First-principles data

rhombohedral Al3 As5 B1 In1 (R3m), lead-for-indium substitution, 1 in 4; OFR2 (remark: doubtful: the moment doesn't fit the electron count, so bands are partly filled on this k-mesh); total spin moment per cell 0.555 μB; highest spin moment of any atom 0.073 μB
In3Al2N3As2 (Cm), neutral F interstitial, 30-atom cell, from the pure elements; HSE (remark: doubtful: it includes the strain energy of another functional's geometry); formation energy E$_f$ -2.48 eV
hexagonal Al3 Rh1 (P6$_3$/mmc), (0001) facet, 11.6 Å film; r²SCAN; electronic DOS in a window of about ±0.2 eV centered on the Fermi energy 0.508 states/eV per atom
orthorhombic ordered Sn$_{0.75}$Ge$_{0.25}$O$_2$ (Pmmm), neutral tin vacancy defect (site 1 of 3), 24-atom cell, from the pure elements; r²SCAN; formation energy E$_f$ 12.94 eV
Sc2ZrZn (P4/mmm), (110) surface, 6.8 Å film; r²SCAN; surface formation energy 1.41 J m⁻²
KTiS2 (R-3m); GGA-PBEsol; mean atomic volume 19.7 Å³/atom
orthorhombic Ca5 Cu2 In1 (Fmmm), neutral indium vacancy defect, 32-atom cell, from the pure elements; DFT-LDA (remark: doubtful: it includes the strain energy of another functional's geometry); formation energy E$_f$ 1.92 eV
LaZn5Ga7 (C2), neutral La-on-Ga antisite (next to 7 Ga, 1 La and 6 Zn), 26-atom cell, from the pure elements; r2SCAN+SOC; formation energy E$_f$ -0.29 eV
Sc6MnAs2 (P-62m), (10-10) surface, 12.5 Å film; r2SCAN+rVV10; work function Φ 3.09 eV
rhombohedral Ba2 I6 K1 Tl1 (R3), neutral iodine vacancy defect (site 1 of 2), 30-atom cell, from the pure elements; BEEF-vdW (remark: doubtful: it includes the strain energy of another functional's geometry); formation energy E$_f$ 3.44 eV
rhombohedral Co2 Y1 Zn1 (R3m), (11-20) facet, 8.0 Å film; GGA-PBEsol; work function Φ 4.02 eV
cubic Ir7 Pt1 (Fm-3m), neutral iridium vacancy defect (next to 10 Ir and 2 Pt), 32-atom cell, Ir-rich; r²SCAN; formation energy E$_f$ 1.23 eV
monoclinic Se10 Sn2 Ti1 Zr2 (C2/m), ultrathin sheet, 1 layer; rVV10; calculated direct band gap 0.357 eV
Mg3BN3 (P4/mmm), Ni substituting for B, 1 in 4; HSE (remark: doubtful); calculated largest gap near E$_F$ 0.935 eV
monoclinic Au4 Cu1 (C2/m), neutral hydrogen interstitial, 30-atom cell; r²SCAN; maximum atomic displacement in the host lattice 0.129 Å
TlHgAsS3 (Cmce); r²SCAN; a 8.270 Å; lattice parameter b 9.212 Å; unit-cell parameter c 16.50 Å; vs observed: a = 8.123, b = 9.135, c = 16.188 Å (diffraction, on the paper's own axes)
tetragonal La1 Rh1 Sc1 Si2 (I-4m2), (100) facet, 4.2 Å film; GGA-PBEsol (remark: doubtful); electronic DOS in a window of about ±0.2 eV centered on the Fermi energy 0.771 states/eV per atom
orthorhombic Ca5 F2 N4 Ta1 (Amm2), neutral interstitial nitrogen, 36-atom cell; r²SCAN; maximum atomic displacement in the host lattice 0.633 Å
trigonal Ga3 In2 Ni1 Y3 (P31m), aluminum-for-gallium substitution, 1 in 9; r²SCAN; ΔE$_{sub}$ -0.06 eV
orthorhombic As3 Ga1 In2 (C222$_1$), (110) facet, 5.7 Å film; r2SCAN-L; conduction band minimum below the vacuum level 3.82 eV
tetragonal Ag1 Au1 Ta1 (P4/nmm); HISS; calculated band gap 0.00 eV
tetragonal Pd1 Pt4 Ru1 (P4/mmm); r²SCAN; calculated band gap 0.00 eV
Au5Cu2Ni2 (Imm2); GGA-PBEsol; mean nearest-neighbour (NN) distance of nickel for a coordination number of 12 2.711 Å
monoclinic Mo6 Ta5 Zr1 (C2/m), neutral antisite zirconium on the molybdenum sublattice (14-fold site), 24-atom cell; r2SCAN+SOC; electronic DOS in a window of about ±0.4 eV centered on the Fermi energy 0.889 states/eV per atom
trigonal Fe4 Ir7 Ni1 (P-3m1); r²SCAN; electronic DOS in a window of about ±0.4 eV centered on the Fermi energy 0.961 states/eV per atom; DOS spin polarization near E$_F$ -16.28 %; highest spin moment of any atom 3.082 μB
TiSi2-type RuAl$_2$, (100) facet, 5.9 Å film; DFT-LDA; calculated band gap 0.00 eV; vs observed: bulk RuAl2 (Fddd): band gap 0.3 eV (polycrystal, 95% dense, Arrhenius fit of resistivity above 500 K)
monoclinic Ag2 Sr1 (C2/c); PET-OMAD-S (machine-learned potential); mean atomic volume 24.5 Å³/atom; vs observed: Ag2 Sr1 (Imma): volume 25.57 Å³/atom (diffraction)
tetragonal Ba1 Ga6 Ir1 (P4/mmm), neutral antisite gallium on the iridium sublattice, 32-atom cell, from the pure elements; r²SCAN; formation energy E$_f$ 0.99 eV
Al1 Mo1 Ti2, slab cut parallel to the (110) plane, about 14 Å thick, with Nb for the outermost Ti; LDA+SOC; calculated band gap 0.00 eV
FeIr7 (Fm-3m), neutral H interstitial, 32-atom cell, Ir-rich; HSE (remark: doubtful: it includes the strain energy of another functional's geometry); formation energy E$_f$ 0.89 eV
triclinic copper tungstate (P-1), cadmium-for-tungsten substitution, 1 in 4; optB88-vdW (remark: not the ground state); calculated largest gap near E$_F$ 1.661 eV; calculated energy gap between occupied and unoccupied states 0.000 eV; vs observed: undoped CuWO4 (P-1): band gap 2.25 eV
monoclinic Cu2 Sc2 Zn3 (C2/m), (100) facet, 12.5 Å film; DFT-LDA; calculated band gap 0.00 eV